Computed values

| Formula | Symmetry | System | Method | Remark | Result | measured |
|---|---|---|---|---|---|---|
| Cd2Zn3S3Se2 | Imm2 | +3% biaxial strain in the (010) plane | r²SCAN | - | lowest optical phonon frequency at Γ (imaginary shown as negative) 43.95 cm-1; mean clamped-ion dielectric constant 5.965; direction-averaged n(0) 2.442 | - |
| Sr₂Au | I4/mcm, no. 140 | - | HSE | doubtful: it includes the strain energy of another functional's geometry | heat of formation -0.48 eV per atom | - |
| anatase HfO2 | I41/amd | +2% uniaxial strain along [001] | r²SCAN | - | atomic volume 13.9 A^3/atom | unstrained HfO2 (P21/c): volume 11.53 Å³/atom (diffraction) |
| Ag₄Ti₂SeSTe₄ | Cm, no. 8 | - | r²SCAN | - | reciprocal of the direction-averaged inverse hole effective mass 0.499 m_e; highest Gamma-point phonon wavenumber of the calculated cell 359.4 cm-1 | - |